Computed values

compound, symmetry, case, functional, remark, result, experiment
diarsenic pentoxide, "Fdd2, orthorhombic", -, mBJ, -, computed smallest direct gap 4.067 eV, -
PdCd, P-6m2, -, DFT (r2SCAN), -, elastic Debye temperature 227.2 K, -
TiSi2C3, "P3m1, trigonal", -4.5% equibiaxial strain in (0001), DFT (PBEsol), -, lattice constant a 3.006 Å; lattice constant c 15.97 Å; density 3.722 g/cm³; mean distance to the nearest neighbour 1.868 Å; shortest distance from C to its first shell of neighbours 1.841 Å; longest distance from C to its first shell of neighbours 2.071 Å, -
Sc2GeSiO7, "Cm, monoclinic", -, WC, doubtful, hole mass (harmonic mean over directions) 3.040 m_e, -
Ti2Ta3C5, "C2/m, monoclinic", -, DFT (PBE), -, volume 10.8 Å³/atom, -
K2CuSb, Cmcm, +2% biaxial strain in the (001) plane, DFT (r2SCAN), -, longest distance from Sb to its first shell of neighbours 2.507 Å; strain normal to the (001) plane -1.759 %, -
ordered Ge1.5Si1.5N4, "R3, rhombohedral", sheared by +4.5% between the [0001] and [11-20] axes, GLLB-SC, -, computed band gap 4.65 eV, -
Fe4Se3Te, Pmm2, -, DFT (PBEsol), doubtful, spin polarisation near the Fermi level -29.20 %, -
yttrium monoaluminate, "Imma, orthorhombic", +2% equibiaxial strain in (001), DFT (PBEsol), -, "energy relative to the unstrained cell 8.614 meV/atom; mean in-plane stress, positive in tension 6.720 GPa", -
Ag2Cu3AuSn2, "Pm, monoclinic", -, DFT (PBE), -, computed band gap 0.00 eV, -
Zr2AlC MAX phase, P63/mmc, -, DFT (PBE), -, computed band gap 0.00 eV, -
PbSn5O6, "P4mm, tetragonal", +3% equibiaxial strain in (001), rev-vdW-DF2, doubtful, energy relative to the unstrained cell 14.17 meV/atom, -
IrPd3Si4, "Pm, monoclinic", "+3% strain along [001], no Poisson relaxation", MACE-MPA-0 (machine-learned potential), -, "energy relative to the unstrained cell 9.849 meV/atom; uniaxial stress, positive in tension 6.835 GPa", -
Li2IrOsO6, "R-3, rhombohedral", -1% equibiaxial strain in (0001), DFT (PBE), -, "density of states within about 0.2 eV of the Fermi level 0.440 states/eV per atom; energy relative to the unstrained cell 1.536 meV/atom; mean in-plane stress, positive in tension -2.233 GPa", -
Pb2ZrTiO6, P4/mmm, -, DFT (PBEsol), doubtful, formation energy -2.45 eV/atom, -
La4InSnSi4, "P4/m, tetragonal", pressurized to 3 GPa, DFT (r2SCAN), -, volume 24.5 Å³/atom, -
ZrTiCo2Bi2, "P-4m2, tetragonal", -, PET-OMat-S+D3(BJ) (machine-learned potential), -, lowest optical phonon at the zone centre (negative if imaginary) 73.60 cm⁻¹, -
YNbAs2Cl2, "P-6m2, hexagonal", -, PBE+D3(BJ), -, density 5.279 g/cm³; mean distance to the nearest neighbour 2.748 Å; lattice constant a 3.201 Å; lattice constant c 14.27 Å; mean distance from the Y site to its 12 nearest neighbours 3.078 Å, -
CeMg2Si2-type BaPd2As2, -, -, DFT (PBE), -, formation energy -0.79 eV/atom, -
NaLiSiH6, "F-43m, cubic", uniaxial [111] strain of +1%, PBEsol+D3(BJ), without LO-TO splitting, highest zone-center phonon frequency 1972 cm-1, -
zinc-blende InAs, F-43m, +2.25% biaxial strain in the (110) plane, GFN1-xTB (tight binding), -, volume 28.8 Å³/atom, unstrained InAs (F-43m): volume 27.79 Å³/atom (diffraction)
InAl2As3, P3m1, -, rVV10, -, volume 23.3 Å³/atom, -
ordered Mg0.75Cd0.25Te, "P-43m, cubic", -, DFT (PBE), -, lattice constant a 6.535 Å; density 4.140 g/cm³; mean distance to the nearest neighbour 2.824 Å, -
ordered Ge0.5Si0.5O2, "P21, monoclinic", -1.2% equibiaxial strain in (100), PET-OMat-S (machine-learned potential), -, "energy relative to the unstrained cell 0.706 meV/atom; mean in-plane stress, positive in tension -0.613 GPa", -